First-principles data

Compound, Space group, Case, lab value, Functional, Remark, Result
monoclinic CaHfPd4P4, "C2/m, no. 12", -2% axial strain in the [010] direction, -, DFT (PBE), doubtful: the cell's symmetry or starting geometry may have kept it from a lower structure, a-axis length 11.12 angstrom; unit cell dimension c 7.975 angstrom; mass per unit volume 7.827 g/cc; average nearest-neighbor distance ⟨dNN⟩ 2.397 angstrom; shortest Pd nearest-neighbour distance 2.335 angstrom; distance from Pd to its farthest first-shell neighbor 3.050 angstrom
W2Ag, Fmmm, "+1.5% uniaxial strain along [100], other dimensions held", -, DFT (PBE), -, theoretical band-gap energy 0.00 eV
Y2Cr2O3S3, P-4m2, -, -, DFT-LDA, -, N(E) within ~0.2 eV of EF 0.362 states/eV per atom; electron spin polarization in an energy window around EF 92.68 %; maximum atom-resolved spin moment 2.853 Bohr magnetons
SnNbS2Se2, P3m1, at 4 GPa, -, PBE+D3(BJ), -, N(E) within ~0.2 eV of EF 0.481 states/eV per atom
monoclinic IrPt2PdSi4, "Pm, no. 6", "(001) biaxial strain, ε = -1%", -, r2SCAN meta-GGA, -, N(E) within ~0.2 eV of EF 0.223 states/eV per atom; strain energy Es 3.022 meV per atom; avg. in-plane stress (+ = tension) -3.343 GPa
cubic NbTi, "Pm-3m, no. 221", -, -, PET-OMat-S (machine-learned potential), -, E_form 0.07 eV atom⁻¹
orthorhombic Si2GeO6, "C222, no. 21", "ε_biax = +3% in the (100) plane, all other strains zero", -, DFT (PBEsol), doubtful, shortest Ge nearest-neighbour distance 1.770 angstrom; distance from Ge to its farthest first-shell neighbor 1.770 angstrom
cubic boron phosphide, -, -1% axial strain in the [110] direction, unstrained BP (F-43m): volume = 11.68 Å³/atom (diffraction), DFT (PBE), -, atomic volume 11.7 A^3/atom
hexagonal WSSe, "P-6m2, no. 187", "(0001) biaxial strain, ε = +4.5%", "WSSe (alloy, P63/mmc): optical gap = 1.77 eV (1 layer, micro-photoluminescence peak)", r2SCAN meta-GGA, -, theoretical min. direct gap 1.130 eV
zinc-blende indium(III) phosphide, "F-43m, no. 216", +1.6% axial strain in the [001] direction, "unstrained InP (zinc blende (B3), F-43m): highest zone-centre phonon = 306.9 cm⁻¹ (confocal micro-Raman)", DFT (PBEsol), without LO-TO splitting, highest phonon wavenumber at q = 0 (without LO–TO splitting) 296 cm^-1
monoclinic ZrGeSiO6, "P2, no. 3", -, -, rigid-ion Morse (force field), -, lowest optical-branch frequency at the BZ center (negative for an imaginary mode) -38.65 cm^-1
monoclinic WMoN2, "Cc, no. 9", "(010) biaxial strain, ε = +0.5%", -, MACE-MPA-0 (machine-learned potential), doubtful, atomic volume 10.0 A^3/atom